Computed values

Calculations on TiFe4Ir (space group F-43m) (spins up-up-down-down) with PBEsol yield a net magnetic moment μ of 0.00 μB per atom.

With LDA, we obtain for NpCuNO (space group No. 129) a net magnetic moment μ of 0.75 μB per atom.

With LDA, we obtain for CoPd2 (space group Immm) (+2.25% biaxial strain in the (001) plane) a net magnetic moment μ of 0.87 μB per atom.

Calculations on Ru$_5$RhCo$_{10}$ (space group No. 21) with PBEsol (remark: doubtful) yield a net magnetic moment μ of 0.46 μB per atom.

With PBEsol, we obtain for Ca3Mn2CoRu3As6 (space group F222) a net magnetic moment μ of 0.22 μB per atom.

Calculations on EuNiSn3 (space group I4mm) with PBEsol yield a net magnetic moment μ of 1.37 μB per atom.

Calculations on Cu$_2$VGaO$_4$ (space group No. 187) with r2SCAN yield a net magnetic moment μ of 0.25 μB per atom.

With r2SCAN, we obtain for Fe$_2$InSi (space group No. 123) (in the unit cell of Fe$_2$AlSi) a net magnetic moment μ of 0.08 μB per atom.

With HSE12, we obtain for CrIBr2 (space group C2) (spins ferromagnetic) a net magnetic moment μ of 0.75 μB per atom.

With PBEsol, we obtain for CrCu$_2$ZnN (space group No. 123) a net magnetic moment μ of 0.25 μB per atom.

Calculations on SrCaCoMoO6 (space group I-4) with GAM yield a net magnetic moment μ of 0.30 μB per atom.

With PBEsol, we obtain for L10-ordered PtFe (-0.8% equibiaxial strain in (001)) (remark: not the ground state) a net magnetic moment μ of 0.00 μB per atom. When unstrained PtFe (P4/mmm) is measured, the net moment is 1.7 μB/atom.

Calculations on Nb6Co5Cu (space group Immm) with PBEsol yield a net magnetic moment μ of 0.70 μB per atom.

With r2SCAN, we obtain for Mg$_4$MnSTe$_4$ (space group No. 82) a net magnetic moment μ of 0.50 μB per atom.

With HSE06, we obtain for MgVF$_6$ (space group No. 12) (+2% equibiaxial strain in (100), other strain components zero) (remark: doubtful) a net magnetic moment μ of 0.12 μB per atom.

Calculations on CeCdPO (space group No. 166) (in the unit cell of CeZnPO) with PBEsol yield a net magnetic moment μ of 0.20 μB per atom.

Calculations on CrFe2Ni5 (space group I4/mmm) (-1% biaxial strain in the (001) plane) with PBEsol (remark: doubtful) yield a net magnetic moment μ of 0.65 μB per atom.

Calculations on Ti$_3$Cr$_2$C$_2$N$_3$ (space group No. 107) (pressure: 8 GPa) with r2SCAN yield a net magnetic moment μ of 0.50 μB per atom.

With PBEsol, we obtain for NpSi$_2$ (space group No. 15) (+4.5% equibiaxial strain in (001), other strain components zero) a net magnetic moment μ of 0.00 μB per atom.

Calculations on Mn$_3$Ir$_4$Ga (space group No. 47) (-2.4% equibiaxial strain in (001)) with r2SCAN yield a net magnetic moment μ of 1.31 μB per atom.

With HISS, we obtain for Ni$_2$AgCu$_5$ (space group No. 12) (+1% equibiaxial strain in (010)) a net magnetic moment μ of 0.23 μB per atom.

Calculations on Mg2MnN3 (space group P-1) (-3% uniaxial strain along [001], other dimensions held) with HSE06 yield a net magnetic moment μ of 0.00 μB per atom.

With rVV10, we obtain for Mg$_2$MnIBr$_5$ (space group No. 8) (alternating spin-up and spin-down (010) planes) a net magnetic moment μ of 0.00 μB per atom.

With r2SCAN+rVV10, we obtain for C$_8$H$_{20}$AsLiO$_4$ (space group No. 15) (pressure: 12 GPa) a net magnetic moment μ of 0.06 μB per atom.